compound & space group & system & functional & remark & result & experiment \\
\hline
Ru$_{2}$GeTi & P4/mmm & - & PBEsol & - & bulk modulus 237 GPa & - \\
SrSi$_{2}$ & P6/mmm & - & PBE & - & density of states within about 0.2 eV of the Fermi level 0.602 states/eV per atom; mean Fermi velocity 6.023 10⁵ m/s; elastic constant C11 43.77 GPa; elastic constant C12 82.52 GPa; elastic constant C13 29.88 GPa; elastic constant C33 86.35 GPa & - \\
cubic BAs & F-43m & +3% biaxial strain in the (001) plane & WC & - & mean electron effective mass 0.30 electron masses & - \\
LuTl$_{3}$ & Pm$\bar{3}$m & - & PBEsol & doubtful & density of states within about 0.2 eV of the Fermi level 0.434 states/eV per atom; mean Fermi velocity 7.511 10⁵ m/s & - \\
YAs & Fm$\bar{3}$m & keeping the YSb lattice & BLYP & without LO-TO splitting & highest zone-center phonon frequency 75 cm⁻¹ & - \\
In$_{2}$AlP$_{2}$As & I$\bar{4}$m2 & - & GFN1-xTB (tight binding) & - & lowest optical phonon at the zone centre (negative if imaginary) 32.49 cm⁻¹ & - \\
famatinite (Cu$_{3}$SbS$_{4}$) & - & P = 4 GPa & PBEsol & - & lattice constant a 5.262 Å; lattice constant c 10.48 Å; density 5.045 g/cm³; mean distance to the nearest neighbour 2.253 Å; shortest distance from S to its first shell of neighbours 2.226 Å; longest distance from S to its first shell of neighbours 2.433 Å & Cu3SbS4 (I-42m) at ambient pressure: a = 5.385, c = 10.754 Å (diffraction); Cu3SbS4 (famatinite, I-42m) at ambient pressure: density 4.635 g/cm³ (300 K) \\
CdPbSe2 & P-4m2 & - & WC & - & computed smallest direct gap 1.012 eV & - \\